caesium hexafluoromanganate(IV) (space group Fm-3m, No. 225), on the lattice of Rb2MnF6; PBEsol; mean NN distance 2.077 Å; mean distance between the cesium site and the 12 closest atoms 3.004 Å
Zn₄CdSe₅ (space group I-4m2, No. 119); HSE06; computed direct gap Eg,dir 2.015 eV [lab value: Cd0.2Zn0.8Se (alloy, zincblende, F-43m): band gap 2.37 eV (film, 300 K, spectroscopic ellipsometry)]
SnAlNiMn (space group F-43m, No. 216); PBE; volume 15.7 A^3/atom
GeSi₂C₂Sn (space group P3m1, No. 156); PBEsol; electronic DOS in a window of about ±0.2 eV centered on the Fermi energy 0.131 states/eV per atom
FeMnBa₂O₆ (space group P4/mmm, No. 123); r2SCAN; electronic DOS in a window of about ±0.2 eV centered on the Fermi energy 0.105 states/eV per atom; spin polarization ratio near the Fermi energy 80.62 %; maximum local spin moment 3.154 μ_B
VBiAgO₄ (space group P4₃22, No. 95); PBE+U; net magnetic moment μ 0.14 μ_B/atom
ZnMg₃Ge₂Si₂N₈ (space group P1, No. 1); PBEsol; electron effective mass m* 0.29 mₑ
MnZnSeS (space group P3m1, No. 156), -0.8% biaxial strain in the (0001) plane; PBE; net magnetic moment μ 1.25 μ_B/atom
Mn3B2O6 (space group Pnnm); PBE+U; maximum local spin moment 4.640 μ_B
TaNi2 (space group I4/mmm); PBEsol; unit-cell edge length a 3.135 Å; lattice parameter c 7.795 Å; crystallographic density Dx 12.93 g/cm³; mean NN distance 2.569 Å; smallest first-neighbour distance of tantalum 2.569 Å; longest Ta bond length in the first coordination shell 2.598 Å [lab value: a = 3.16, c = 7.95 Å (Cr2Al type, X-ray powder diffraction)]
SnTiW₂S₈ (space group P-6m2, No. 187); MACE-MPA-0 (machine-learned potential) (remark: doubtful: it includes the strain energy of another functional's geometry); ΔHf -0.62 eV atom⁻¹
Ga3AlN4 (space group Amm2); GFN1-xTB (tight binding); volume 12.8 A^3/atom
ZrHf₃O₈ (space group P-4m2, No. 115); MS2; computed Eg 4.71 eV
Al3PAs2 (space group I-4m2); PBEsol; B0 77 GPa
Mn₃SrO₆ (space group C2/m, No. 12); PBE+U; volume 11.9 A^3/atom
mercury(I) bromide (space group I4/mmm, No. 139); rev-vdW-DF2; computed Eg 1.57 eV
L12 Au₃Ag (space group Pm-3m, No. 221), +1.5% biaxial strain in the (001) plane; PBE+SOC; volume 17.9 A^3/atom
CdBe2N2 (space group P-3m1), on the lattice of MgBe2N2; LDA; hole conductivity effective mass (directional harmonic mean) 0.556 mₑ
gadolinium orthoniobate (space group Cmmm, No. 65); MACE-MPA-0 (machine-learned potential); ΔHf -3.09 eV atom⁻¹
Al₈P₃As₅ (space group Pm, No. 6), -1.2% uniaxial strain along [001]; PBEsol; lowest Γ-point phonon frequency excluding acoustic modes (imaginary reported as negative) 60.39 cm-1
Sn2Ge2SeTe3, sheet; HSE03 (remark: doubtful: the step to a band edge, which was taken from another method's bands, may not hold here); computed direct gap Eg,dir 0.483 eV
Ta₂NbTi₂C₅ (space group R3m, No. 160), +1% biaxial strain in the (10-10) plane; MACE-MPA-0 (machine-learned potential); ΔE vs. the undeformed cell 4.199 meV atom⁻¹; mean in-plane stress σ∥ (positive = tensile) 6.111 GPa
molybdenum(IV) sulfide, nanosheet; LDA (remark: without LO-TO splitting); ω_max(Γ) 478 cm-1
Pt₃Ir₃Hf₂B₂ (space group P4mm, No. 99); MACE-MPA-0 (machine-learned potential) (remark: without LO-TO splitting); ω_max(Γ) 683 cm-1
Ga₂CoFe (space group P4/mmm, No. 123), -3.6% uniaxial strain along [110], other dimensions held; PBEsol; electronic DOS in a window of about ±0.2 eV centered on the Fermi energy 0.716 states/eV per atom; mean carrier speed at the Fermi energy 2.735 10⁵ m/s; spin polarization ratio near the Fermi energy -48.31 %; maximum local spin moment 0.449 μ_B; uniaxial tensile stress (negative in compression) -14.72 GPa
Ni4SiGeO8 (space group F-43m), -1.5% biaxial strain in the (001) plane; PBE; crystallographic density Dx 5.627 g/cm³; mean NN distance 1.818 Å; smallest first-neighbour distance of oxygen 1.670 Å; longest O bond length in the first coordination shell 1.797 Å; εzz (z normal to the (001) plane) 1.410 %
sodium bismuth disulfide (space group R-3m, No. 166); PBE+D3(BJ); E − E(P4/mmm) -84.25 meV atom⁻¹
MoNaS₃ (space group Pm-3m, No. 221), at 6 GPa; rSCAN; electronic DOS in a window of about ±0.2 eV centered on the Fermi energy 0.485 states/eV per atom
Pb2FeNbO6 (space group P4/mmm), +1% uniaxial strain along [001]; SevenNet-0 (machine-learned potential) (remark: not the ground state); ΔE vs. the undeformed cell 0.668 meV atom⁻¹; uniaxial tensile stress (negative in compression) 1.583 GPa
ZnHg₂MgSe₄ (space group Pmm2, No. 25); PBE (remark: doubtful: the gap is so narrow that the bands may be inverted); electron effective mass m* 0.04 mₑ
Au₈S (space group Immm, No. 71), started as Imm2; PET-OMAD-S (machine-learned potential); ΔHf 0.25 eV atom⁻¹
RbAuSe (space group Cmcm), +3% shear strain between [001] and [010]; PBE (remark: without LO-TO splitting); ω_max(Γ) 222 cm-1